Computed values

HSE06@PBE run on In2Ga2AlN5 (No. 44) finished: calculated E_g (direct) = 1.999 eV
HSE06@PBE run on InGa2AlO6 (No. 146), +2% uniaxial strain along [0001], other dimensions held finished: calculated E_g (direct) = 3.903 eV
GW (G₀W₀@PBE) run on tetragonal barium titanium oxide finished: calculated E_g (direct) = 3.851 eV [measured: smallest direct gap 3.05 eV (tetragonal, single crystal, 298 K, from k^2 extrapolation, optical absorption edge)]
LDA run on orthorhombic MgSiN2 (Pna21), on the lattice of MnSiN2 finished: calculated E_g (direct) = 4.691 eV [measured: MgSiN2 (Pna21): smallest direct gap 6.35 eV (film, optical transmittance)]
PBE+D3(BJ) run on WMoS3Se (P3m1), +1.6% biaxial strain in the (0001) plane (remark: doubtful: the gap is so narrow that the bands may be crossed or inverted) finished: calculated E_g (direct) = 0.647 eV
HSE06@PBE run on MgCd5Se5Te (No. 8) finished: calculated E_g (direct) = 1.416 eV
HSE06@PBE run on ordered Mg0.5Zn0.5O (No. 115), +2% biaxial strain in the (001) plane finished: calculated E_g (direct) = 3.562 eV [measured: Mg0.5Zn0.5O (alloy, P63mc): band gap 4.5 eV (film)]
PBE+D3(BJ) run on β-quartz germanium oxide (No. 180) finished: calculated E_g (direct) = 3.353 eV [measured: GeO2 (rutile, P42/mnm): band gap 4.68 eV]